Crystal; Symmetry; System; Theory; Result; experiment
Heusler GaVRu2 (331) surface; -; -; DFT (r2SCAN); work function 4.36 eV; -
TiCrO5; #62; -; r²SCAN+U; calculated band gap 2.31 eV; -
rosiaite-type NiSb2O6 (0001) surface; #162; on: cation; r²SCAN+U; "adsorption energy of H2O on a metal or metalloid ion -1.28 eV; adsorption energy of NH3 on a metal or metalloid ion -1.59 eV; adsorption energy of H2O on a metal or metalloid ion less that of NH3 0.31 eV"; -
monoclinic K3NaSe2O8; -; -; DFT (r2SCAN); "depth of the self-trapped hole's level 2.43 eV; hole self-trapping energy 1.00 eV"; -
Pd3K2Ge3; #129; -; a learned potential, on slabs that it relaxed and DFT didn't; "mean surface energy of the equilibrium shape, from slabs that a learned potential relaxed and DFT didn't 0.38 J/m²; share of the equilibrium shape on its main form of face, from slabs that a learned potential relaxed and DFT didn't 65 %; flatness of the equilibrium shape, from slabs that a learned potential relaxed and DFT didn't 3.81; elongation of the equilibrium shape, from slabs that a learned potential relaxed and DFT didn't 1; sphericity of the equilibrium shape, from slabs that a learned potential relaxed and DFT didn't 0.69"; -
MoWO6 (010) surface; #31; -; r²SCAN+rVV10; "semilocal ionisation energy 8.47 eV; semilocal electron affinity 6.85 eV"; -
Ta3Zr3N; #227; -; DFT (r2SCAN); "density 10.97 g/cm³; energy above competing phases 85 meV/atom; cohesive energy 7.04 eV/atom; states at Fermi level 0.96 per eV per atom"; -
Mn2AuTe6; P21/c; -; DFT (r2SCAN); "largest atomic moment 4.31 μB; magnetisation 0.00 T; size of the spin polarisation at Fermi level 4 %; lead of parallel spins over the best other order -33 meV per magnetic atom"; -
Zn4NH4O2F5 (001) surface; #6; -; DFT (r2SCAN); surface energy 0.26 J/m²; -
AgBiS2; R-3m; -; r²SCAN+rVV10; volume 21.9 Å³ per atom; AgBiS2 (P-3m1): volume 22.79 Å³/atom (diffraction)
OsRe4N; #187; -; DFT (r2SCAN); net moment 0.00 μB per atom; -
SiO2; #72; Cu_i; the study of a defect (r²SCAN, against HSE06's band edges); "defect's formation energy in mid-gap, under the growth that favours it 2.26 eV; mid-gap cost of interstitial Cu from its element 2.26 eV"; -
langasite-type Ga2Sr3Ge4O14; -; -; DFT (r2SCAN); energy of formation -2.34 eV per atom; -
MgPt2O5HF; #176; -; DFT (r2SCAN); "shear modulus 25 GPa; Young's modulus 64 GPa"; -
MgInO(PO4); Pnma; interstitial H; the study of a defect in DD-RSH-CAM (with r²SCAN+rVV10's lattice and size correction); "interstitial hydrogen's donor level below the conduction-band bottom, by DD-RSH-CAM 1.10 eV; defect's acceptor level by DD-RSH-CAM, above the valence-band top 6.50 eV; defect's deepest level by DD-RSH-CAM, from the nearer band edge 1.10 eV; formation energy of interstitial H⁺ at the valence-band top, from H2 gas, by DD-RSH-CAM -4.14 eV"; -
NbTaB2; #38; -; DFT (r2SCAN); energy of formation -0.87 eV per atom; -